Calculated properties

L21 TiCu2Al by PBEsol → volume 13.2 Å³ per atom; vs lab value: volume 13.66 Å³/atom (diffraction)
A15 V3Au [Pm-3n] by PBEsol → volume 13.9 Å³ per atom; vs lab value: V3Au (Pm-3m): volume 15.57 Å³/atom (diffraction)
lanthanum copper silver germanide (La2CuAgGe2) [No. 187] by MACE-MPA-0 (machine-learned potential) → volume 23.6 Å³ per atom
C40 TaGe2, at a pressure of 10 GPa by r2SCAN → volume 15.2 Å³ per atom; vs lab value: TaGe2 (P6222) at ambient pressure: volume 15.79 Å³/atom (diffraction)
hafnium tantalum germanide (HfTaGe) [No. 129] by r2SCAN+SOC → volume 18.2 Å³ per atom
Ga4Al2BAs7 [No. 160] by PBEsol → volume 21.4 Å³ per atom
hafnium copper zinc nitride (Hf4CuZnN2) [No. 187] by HISS+SOC → volume 15.3 Å³ per atom
In3SbAs2 [No. 119] by LDA → volume 29.6 Å³ per atom
intermetallic Y2AgSn [No. 225] by PBEsol → volume 24.2 Å³ per atom
Nb2W3C2N3 [No. 187] by LDA → volume 10.4 Å³ per atom
ZnAl2Se4 [I-42m] by PBEsol → volume 23.4 Å³ per atom; vs lab value: ZnAl2Se4 (I-4): volume 23.58 Å³/atom (diffraction)
intermetallic FeAu2Rh [No. 119], at a pressure of 4 GPa by r2SCAN+rVV10 → volume 14.9 Å³ per atom